Computed values

* Mg5CdTe2SSe3 (space group Pmm2, No. 25): GGA-PBEsol heat of formation -0.99 eV atom⁻¹
* C40 MoSi2: r2SCAN meta-GGA heat of formation -0.44 eV atom⁻¹ [experimental value: MoSi2 (I4/mmm): formation enthalpy = -132 kJ/mol, or -0.455 eV/atom (298 K, Knudsen effusion)]
* ScAlNb2O8 (space group P2, No. 3): GGA-PBEsol heat of formation -3.05 eV atom⁻¹
* ordered AlP0.2As0.6Sb0.2 (space group Imm2, No. 44): optB86b-vdW (remark: doubtful: it includes the strain energy of another functional's geometry) heat of formation -0.43 eV atom⁻¹
* TaMo2Mn (space group Immm, No. 71): r2SCAN meta-GGA heat of formation 0.07 eV atom⁻¹
* Y2LaSi6 (space group P6/mmm, No. 191): OFR2 heat of formation -0.58 eV atom⁻¹
* Cu2MoBr6 (space group R-3, No. 148): rVV10 heat of formation -0.67 eV atom⁻¹
* La2RuPd (space group Amm2, No. 38): r2SCAN meta-GGA heat of formation -0.52 eV atom⁻¹
* Zr2MoAu (space group Fm-3m): r2SCAN+SOC heat of formation -0.30 eV atom⁻¹
* Zn2SnO4 (space group Cmmm, No. 65): DFT-LDA heat of formation -1.81 eV atom⁻¹
* Ta2CoP (space group Amm2, No. 38): r2SCAN meta-GGA heat of formation -0.60 eV atom⁻¹
* YNbSi (space group P4/nmm, No. 129): LAK (remark: doubtful: it includes the strain energy of another functional's geometry) heat of formation -0.67 eV atom⁻¹
* In3GaAlSb5 (space group Cm): r2SCAN meta-GGA heat of formation -0.24 eV atom⁻¹
* CaMg2Au2 (space group I4/mmm, No. 139): MACE-MPA-0 (machine-learned potential) heat of formation -0.62 eV atom⁻¹
* Sc3NiAl4 (space group Im-3m, No. 229): GGA-PBEsol heat of formation -0.34 eV atom⁻¹
* Mg2LaTaSe6 (space group R-3): GAM heat of formation -0.69 eV atom⁻¹
* ordered Mg0.25Cd0.25Hg0.25Zn0.25Se (space group Pm, No. 6): r2SCAN meta-GGA heat of formation -0.82 eV atom⁻¹
* Li2CaMgBr6 (space group R3): PET-MAD-S 1.6+D3(BJ) (machine-learned potential) heat of formation -2.07 eV atom⁻¹
* BaCu2VS4 (space group I222, No. 23): r2SCAN meta-GGA heat of formation -1.10 eV atom⁻¹
* In2BiSbTe4 (space group P2/m, No. 10): SOGGA heat of formation -0.19 eV atom⁻¹
* Ti6CuTe2 (space group P-62m, No. 189): r2SCAN meta-GGA heat of formation -0.42 eV atom⁻¹
* AgAuAl2Se4 (space group I-4, No. 82): PET-OMat-S (machine-learned potential) heat of formation -0.55 eV atom⁻¹
* Sc2AsPSe8 (space group C2, No. 5): DFT-LDA heat of formation -0.59 eV atom⁻¹
* Ta3V2CN4 (space group P-6m2, No. 187): HSE06 hybrid DFT (remark: doubtful: it includes the strain energy of another functional's geometry) heat of formation -1.04 eV atom⁻¹